{"compound": "silicon (100) on top of actinium oxybromide (001)", "method": "r²SCAN+rVV10", "separation work [J/m2]": 0.434, "shortest interatomic distance across the interface [Å]": 2.64, "interface dipole [eV]": 0.499}
{"compound": "I4/mmm Tb2O2Te(101) on Fm-3m CaF2(111)", "method": "r²SCAN+rVV10 with HSE06 band edges", "remark": "4f levels left out", "band offset VBM(Tb2O2Te) − VBM(CaF2) [eV]": 6.17, "band offset CBM(Tb2O2Te) − CBM(CaF2) [eV]": -1.56}
{"compound": "silicon (100) with a SiGe (110) overlayer, coincidence cell 3", "method": "r²SCAN+rVV10 with HSE06 band edges", "band offset VBM(SiGe) − VBM(Si) [eV]": 0.218, "band offset CBM(SiGe) − CBM(Si) [eV]": 0.111, "observed": "the interface of Si with Si0.5Ge0.5: valence band offset 0.24 eV (Si0.5Ge0.5's edge is the higher, film, strained, on Si0.75Ge0.25 buffer, error 60 meV, in situ x-ray photoemission), conduction band offset 165 meV (Si0.5Ge0.5's edge is the higher, film, strained superlattice, on Si0.75Ge0.25 buffer, thermally activated vertical transport)"}
{"compound": "indium germanate (010) on top of tetragonal hafnium oxide (001)", "method": "r²SCAN+rVV10", "separation work [J/m2]": 1.73, "shortest interatomic distance across the interface [Å]": 2.07, "interface dipole [eV]": -0.680}
{"compound": "Ti3AlC (110) on top of dinickel silicide (001)", "method": "r²SCAN+rVV10", "separation work [J/m2]": 5.08, "shortest interatomic distance across the interface [Å]": 2.39, "work function of Ti3AlC minus that of Ni2Si [eV]": -1.25}
{"compound": "antimony (0001) on top of barium fluoride (111)", "method": "r²SCAN+rVV10", "remark": "this method failed a lab check: work of separation", "separation work [J/m2]": 0.327}
{"compound": "Si0.6875Ge0.3125/Si0.40625Ge0.59375 heterojunction, (001) orientation, at the in-plane lattice constant of Si", "method": "HSE06 with spin–orbit coupling", "band offset CBM(Si0.40625Ge0.59375) − CBM(Si0.6875Ge0.3125) [eV]": 0.110, "band offset VBM(Si0.6875Ge0.3125) − VBM(Si0.40625Ge0.59375) [eV]": -0.293, "calculated bandgap of Si0.6875Ge0.3125 [eV]": 0.896, "calculated bandgap of Si0.40625Ge0.59375 [eV]": 0.713}
{"compound": "WAlSi", "space_group": "P3212", "method": "r2SCAN", "G-modulus [GPa]": 139, "elastic modulus [GPa]": 341}
{"compound": "rhombohedral B2InO6Y", "space_group": "R-3, #148", "method": "G₀W₀@r²SCAN, before the exciton", "one-shot GW bandgap before subtracting the exciton binding energy [eV]": 6.76}
{"compound": "copper (111) on top of Mg4Nb2O9 (0001)", "method": "r²SCAN+rVV10", "shortest interatomic distance across the interface [Å]": 2.47, "interface dipole [eV]": 1.50}
{"compound": "cubic zinc sulfide (110) on top of calcium titanate (001), coincidence cell 2", "method": "r²SCAN+rVV10", "separation work [J/m2]": 1.05, "shortest interatomic distance across the interface [Å]": 2.01, "interface dipole [eV]": 1.79}
{"compound": "ferroelectric orthorhombic hafnium oxide (100) on top of silica (110) (I-42d)", "method": "r²SCAN+rVV10", "shortest interatomic distance across the interface [Å]": 1.63, "interface dipole [eV]": -1.04}
{"compound": "tantalum disulfide (0001) on top of chromium nitride (100)", "method": "r²SCAN+rVV10", "remark": "this method failed a lab check: work of separation", "separation work [J/m2]": 1.49}
{"compound": "YAg (111)/Bi2GeTe4 (0001) Schottky contact", "method": "r²SCAN+rVV10 with HSE06 band edges", "remark": "this method failed a lab check: a barrier's change between two metals on one substrate", "p-SBH [eV]": 0.475}
{"compound": "R32 Ni3S2(21-31) on Cmc21 Si2N2O(110)", "method": "r²SCAN+rVV10", "remark": "this method failed a lab check: work of separation", "separation work [J/m2]": 0.697}
{"compound": "sodium fluoride (100) on top of calcium oxide (100)", "method": "r²SCAN+rVV10", "separation work [J/m2]": 0.286, "shortest interatomic distance across the interface [Å]": 2.65, "interface dipole [eV]": -0.398}
{"compound": "PdCoO2 (01-15)/magnesium stannide (111) Schottky contact", "method": "r²SCAN+rVV10 with HSE06 band edges", "remark": "this method failed a lab check: a barrier's change between two metals on one substrate", "n-SBH [eV]": 0.150, "p-SBH [eV]": -0.109}
{"compound": "copper gallium diselenide (110) with a potassium hydride (100) overlayer, coincidence cell 2", "method": "r²SCAN+rVV10 with HSE06 band edges", "band offset VBM(KH) − VBM(CuGaSe2) [eV]": -0.126, "band offset CBM(KH) − CBM(CuGaSe2) [eV]": 3.02}
{"compound": "tin (101)–MoSSe monolayer (Se side down) interface", "method": "r²SCAN+rVV10 with HSE06 band edges", "remark": "this method failed a lab check: a barrier's change between two contacts, against spectra", "n-SBH [eV]": 0.910, "p-SBH [eV]": 1.04}
{"compound": "SbTa/alumina stack", "method": "r²SCAN with HSE06 band edges", "remark": "a learned potential made the glass; doubtful", "p-SBH [eV]": 3.67}
{"compound": "Im-3m Na(110) on P4/mbm V3B2(201)", "method": "r²SCAN+rVV10", "separation work [J/m2]": 1.49, "shortest interatomic distance across the interface [Å]": 2.65, "work function of Na minus that of V3B2 [eV]": -1.59}
{"compound": "magnesium antimonate (100) with a Na2PtO2 (001) overlayer", "method": "r²SCAN+rVV10 with HSE06 band edges", "band offset VBM(Na2PtO2) − VBM(MgSb2O6) [eV]": 1.06, "band offset CBM(Na2PtO2) − CBM(MgSb2O6) [eV]": 0.977}
{"compound": "titanium trialuminide (001) on top of cubic cadmium selenide (100)", "method": "r²SCAN+rVV10", "shortest interatomic distance across the interface [Å]": 2.56, "interface dipole [eV]": 0.360}
{"compound": "yttrium orthoaluminate (001) with a rhombohedral lanthanum aluminate (11-20) overlayer", "method": "r²SCAN+rVV10 with HSE06 band edges", "band offset VBM(LaAlO3) − VBM(YAlO3) [eV]": 0.0941, "band offset CBM(LaAlO3) − CBM(YAlO3) [eV]": -2.02}
{"compound": "hexagonal Ni2Ti3Zn3", "space_group": "P-62m, #189", "method": "r2SCAN", "net spin moment [μB per atom]": 0.00}
{"compound": "erbium antimonide (100) on top of ruthenium monosilicide (100)", "method": "r²SCAN+rVV10", "shortest interatomic distance across the interface [Å]": 2.61, "interface dipole [eV]": -0.538}
{"compound": "tetragonal BNi2", "space_group": "I4/mcm, #140", "method": "r2SCAN", "compression modulus [GPa]": 277, "observed": "bulk modulus 236.8 GPa (powder, high-pressure X-ray diffraction)"}
{"compound": "niobium arsenide (103) on top of YCu5 (10-10)", "method": "r²SCAN+rVV10", "separation work [J/m2]": 2.40, "shortest interatomic distance across the interface [Å]": 2.22, "work function of NbAs minus that of YCu5 [eV]": 1.44}
{"compound": "zirconium diboride (10-11) on top of copper gallium oxide (01-12)", "method": "r²SCAN+rVV10", "remark": "this method failed a lab check: work of separation", "separation work [J/m2]": 1.65}
{"compound": "hexagonal molybdenum disulfide (0001) with a titanium dioxide (101) (P42/mnm) overlayer", "method": "r²SCAN+rVV10 with HSE06 band edges", "band offset VBM(TiO2) − VBM(MoS2) [eV]": -1.48, "band offset CBM(TiO2) − CBM(MoS2) [eV]": 0.453}
{"compound": "cubic cadmium selenide (110) on top of K2PtS2 (011)", "method": "r²SCAN+rVV10", "separation work [J/m2]": 0.398, "shortest interatomic distance across the interface [Å]": 2.66, "interface dipole [eV]": 1.84}
{"compound": "Sb2Te (0001) on top of calcium manganite (010)", "method": "r²SCAN+rVV10", "shortest interatomic distance across the interface [Å]": 1.97, "interface dipole [eV]": -1.73}